compound  space group  case  method  remark  calculated band gap E$_{g}$ [eV]  observed
TiAl$_{2}$  Fm$\bar{3}$m  -  DFT (LDA)  -  0.00  -
HfTiIr$_{2}$Si$_{4}$  Pm  -  optB88-vdW  -  0.00  -
MgNb$_{2}$O$_{6}$ (magnesium niobate)  P4$_{2}$/mnm  -  DFT-PBEsol  -  2.22  MgNb2O6 (Pbcn): optical gap = 4.2 eV (single crystal, 15 K, optical absorption edge)
RuCoNi  P3m1  same cell size and shape as RuCoRh  DFT-PBEsol  -  0.00  -
CdZn$_{6}$Se$_{2}$Te$_{5}$  R3m  -  DFT (LDA)  doubtful: the gap is so narrow that the bands may be crossed or inverted  0.14  -
Nb2Si3C5  R3m  -  revPBE  -  0.00  -
SnO$_{2}$ (tin dioxide)  P6$_{4}$22  -  AM05  -  2.06  SnO2 (P42/mnm): band gap = 3.7 eV (n-type)
H$_{4}$SnN$_{2}$F$_{2}$  C2/m  -  HSE06@PBE  -  4.58  -
SnSi3O8  C2  at 9 GPa  DFT-PBEsol  -  3.23  -
Ni$_{7}$Si$_{4}$  P$\bar{6}$m2  (0001)-plane biaxial strain: +1.5%  SCAN  -  0.00  -
altaite (lead telluride)  -  -  GW (G₀W₀@PBE)  -  1.16  band gap = 0.29 eV (powder, diffuse reflectance)
Heusler CuRh$_{2}$Sn  -  -  DFT-PBE  -  0.00  -
Ga$_{2}$AlAs$_{3}$  P$\bar{4}$m2  ordering with P$\bar{4}$m2 symmetry, 22% of pairs unlike  DFT-HSE06  -  1.71  -
PbSiO3  Pm-3m  -  DFT-PBEsol  -  1.50  -
CdCl2  R-3m  +1.5% biaxial strain in the (0001) plane  rev-vdW-DF2  -  3.15  unstrained CdCl2 (R-3m): band gap = 6.4 eV (single crystal, near-normal-incidence reflectance)
NbTaC2  P4/mmm  on the lattice of ZrTaC2  LAK  -  0.00  -
tetragonal lanthanum oxychloride  -  (100)-plane biaxial strain: +3%  HSE06@PBE  -  6.56  -
ZrSSe  -  nanosheet, same cell size and shape as SnSSe  DFT-PBEsol  -  0.81  -
HfGeO$_{4}$ (hafnium germanate)  Cmmm  (001)-plane biaxial strain: -3%  DFT (LDA)  -  1.74  -
SnF$_{2}$ (stannous fluoride)  P4$_{1}$2$_{1}$2  -  PBEsol0  -  4.91  -
AlBNP  P$\bar{6}$m2  (0001)-plane biaxial strain: +0.75%  HSE06@PBE  -  1.24  -
rocksalt sodium bromide  Fm$\bar{3}$m  -  GW (G₀W₀@PBE)  -  6.68  band gap = 7.7 eV (single crystal)
AgInTe2  R3m  +1.6% biaxial strain in the (11-20) plane  PBE+D3  -  0.00  unstrained AgInTe2 (I-42d): band gap = 0.93 eV
SnZn$_{3}$O$_{4}$  P3m1  pressure: 8 GPa  HSE06+D3(BJ)  -  0.00  -